Simulation summary

[r²SCAN+D3(BJ)] NbWMo₂S₈ (Pmm2): ΔEf = -1.08 eV atom⁻¹
[PBE+U] CrVOF₅ (P1): ΔEf = -2.96 eV atom⁻¹
[revTPSS] CaPbPt₃O₈ (R3m) (remark: doubtful: it includes the strain energy of another functional's geometry): ΔEf = -0.98 eV atom⁻¹
[DFT-PBEsol] BaHfO₂ (R3m): ΔEf = -2.36 eV atom⁻¹
[DFT (LDA)] magnesium germanium nitride (MgGeN₂) (P3m1): ΔEf = -0.66 eV atom⁻¹
[DFT-PBEsol] KLaMoO₄ (I4mm) (remark: doubtful: it includes the strain energy of another functional's geometry): ΔEf = -2.41 eV atom⁻¹
[DFT-PBEsol] minrecordite CaZnC₂O₆: ΔEf = -1.93 eV atom⁻¹
[DFT (LDA)] TaNbCN (Cm) (remark: doubtful: it includes the strain energy of another functional's geometry): ΔEf = -1.19 eV atom⁻¹
[PET-MAD-S 1.6 (machine-learned potential)] B1 zirconium(III) nitride: ΔEf = -1.98 eV atom⁻¹; vs experimental value: formation enthalpy -367.8 kJ/mol (powder, combustion calorimetry)
[DFT (LDA)] ScAlN₂ (C2/m) (remark: doubtful: it includes the strain energy of another functional's geometry): ΔEf = -1.90 eV atom⁻¹
[RPBE] BiInGa₂O₆ (P3̄m1) (remark: doubtful: it includes the strain energy of another functional's geometry): ΔEf = -1.33 eV atom⁻¹
[DFT (LDA)] klockmannite cupric selenide (P6₃/mmc) (remark: doubtful: it includes the strain energy of another functional's geometry): ΔEf = -0.08 eV atom⁻¹; vs experimental value: formation enthalpy -40 kJ/mol (hexagonal)
[PBE+U] Co₆MnO₈ (R3̄m): ΔEf = -1.41 eV atom⁻¹
[AM05] CdHgZnS₃ (Imm2) (remark: doubtful: it includes the strain energy of another functional's geometry): ΔEf = -0.53 eV atom⁻¹
[RPBE] ScGaAlN₃ (Imm2): ΔEf = -0.98 eV atom⁻¹
[MACE-MPA-0 (machine-learned potential)] Na₂La₂Si₃O₁₀ (I4/mmm): ΔEf = -2.86 eV atom⁻¹
[PBEsol+D3(BJ)] Ga4TeSe2S (P3m1) (remark: doubtful: it includes the strain energy of another functional's geometry): ΔEf = -0.47 eV atom⁻¹
[DFT-PBEsol] TiZrC₂ (P4/nmm): ΔEf = -0.85 eV atom⁻¹
[PET-OMat-S (machine-learned potential)] PdPt₃Si₄ (Pm): ΔEf = -0.64 eV atom⁻¹
[DFT-r2SCAN] PtFe (Pm3̄m) (remark: not the ground state; doubtful: it includes the strain energy of another functional's geometry): ΔEf = -0.16 eV atom⁻¹; vs experimental value: PtFe (P4/mmm): formation enthalpy -46 kJ/mol (high-temperature direct synthesis calorimetry)
[PET-OMat-S (machine-learned potential)] cubic sodium tetraselenophosphate: ΔEf = -0.76 eV atom⁻¹
[DFT-PBEsol] LiScSTe (Pmm2): ΔEf = -1.33 eV atom⁻¹
[DFT (LDA)] AuInCl₄ (C2/m) (remark: doubtful: it includes the strain energy of another functional's geometry): ΔEf = -0.80 eV atom⁻¹
[DFT (LDA)] CuInSiO4 (I212121) (remark: doubtful: it relaxed to a cell whose proportions differ from the given one's by over 8%): ΔEf = -2.02 eV atom⁻¹